First-principles data

With DFT (r2SCAN), we obtain for SrLa2Te4 in I-42d, No. 122 a bulk modulus of 45 GPa.
Calculations on NiAs-type titanium monoarsenide in P6_3/mmc, No. 194 with DFT (r2SCAN) yield a bulk modulus of 125 GPa.
With r2SCAN+rVV10, we obtain for HfTeSe4 in P2/m, No. 10 a bulk modulus of 32 GPa.
With DFT (r2SCAN), we obtain for A15 Nb3Al in Pm-3n a bulk modulus of 168 GPa. Experiment gives it a bulk modulus of 177 GPa (powder).
Calculations on Bi2ScSe4Cl in C2/m with r2SCAN+rVV10 yield a bulk modulus of 35 GPa.
Calculations on Gd2Si2O7 (gadolinium disilicate) in P2_1/c, No. 14 with DFT (r2SCAN) yield a bulk modulus of 113 GPa.
With DFT (r2SCAN), we obtain for Ca2Cu17 in R-3m, No. 166 a bulk modulus of 117 GPa.
Calculations on Mg2Pd4AlSn in R-3m, No. 166 with DFT (r2SCAN) yield a bulk modulus of 130 GPa.